{"formula": "(001) Pt₅P₂ surface", "sg": "C2/c", "case": "11.0 Å film", "xc": "r2SCAN meta-GGA", "avg. NN distance rNN [angstrom]": 2.282, "z_max − z_min of the slab's atomic positions [angstrom]": 10.10, "shortest nearest-neighbor distance [angstrom]": 2.209}
{"formula": "Mn₂CoAl", "sg": "F4̄3m", "case": "Au(Al), 1 in 8", "xc": "r2SCAN meta-GGA", "net spin magnetisation per cell [Bohr magnetons]": 62, "largest on-site spin moment [Bohr magnetons]": 3.611}
{"formula": "HfNb₃CN₂", "sg": "C2", "case": "Sb(Nb) (site 3 of 3), 1 in 15", "xc": "r2SCAN meta-GGA", "unit-cell parameter a [angstrom]": 6.325, "b-axis lattice constant [angstrom]": 8.881, "c [angstrom]": 4.497, "mean dopant-site bond length (CN = 4) [angstrom]": 2.385, "ΔV/V (per-atom volumes) [%]": 1.582}
{"formula": "(010) CoPt₅ surface", "sg": "Cmmm", "case": "5.8 Å film", "xc": "N12", "remark": "doubtful: it includes the strain energy of another functional's geometry", "surface formation energy [J m-2]": 1.90}
{"formula": "CaRuNiSi₂", "sg": "I4̄m2", "case": "Na(Ca), 1 in 5", "xc": "r2SCAN meta-GGA", "D(E) averaged from about 0.4 eV below to about 0.4 eV above EF [states/eV per atom]": 0.394}
{"formula": "CaCu₂GeS₄", "sg": "I4̄2m", "case": "Se(S), 1 in 16", "xc": "r2SCAN meta-GGA", "unit-cell parameter a [angstrom]": 5.927, "c [angstrom]": 9.345, "mean dopant-site bond length (CN = 3) [angstrom]": 2.436, "ΔV/V (per-atom volumes) [%]": 0.522}
{"formula": "Ba2Ag3GaAl4", "sg": "C222", "case": "Sr substituting for Ba, 1 in 6", "xc": "r2SCAN meta-GGA", "D(E) averaged from about 0.4 eV below to about 0.4 eV above EF [states/eV per atom]": 0.505}
{"formula": "bismuth telluride (Bi₂Te₃)", "sg": "Cm", "expt.": "Bi2Te3 (R-3m): shear modulus = 18 GPa (polycrystal, 300 K, resonant ultrasound), Young's modulus = 47 GPa (polycrystal, 300 K, resonant ultrasound)", "xc": "rVV10", "shear modulus (VRH average) [GPa]": 15.23, "aggregate Young's modulus Y (VRH) [GPa]": 39.35, "Poisson's ratio (Hill)": 0.292}
{"formula": "Ga2AlAsS3", "sg": "Cm", "xc": "MGGAC", "remark": "doubtful", "hole eff. mass (directional harmonic avg.) [m_0]": 0.850}
{"formula": "2H-ScCuO2", "sg": "P63/mmc", "case": "Hf substituting for Sc, 1 in 8", "xc": "r2SCAN meta-GGA", "unit-cell parameter a [angstrom]": 3.220, "c [angstrom]": 11.40, "mean dopant-site bond length (CN = 6) [angstrom]": 2.101, "ΔV/V (per-atom volumes) [%]": 0.681}
{"formula": "Mn2Pd6Ag", "sg": "C2/m", "case": "(001) surface, 7.8 Å film", "xc": "WC", "remark": "not the ground state", "vacuum work function [eV]": 4.75}
{"formula": "Ba₂TiMoO₆", "sg": "I4/mmm", "case": "neutral V(O), 30-atom cell", "xc": "r2SCAN meta-GGA", "average outward displacement of the defect's nearest neighbors [angstrom]": 0.106, "maximum change in position of a host atom [angstrom]": 0.141}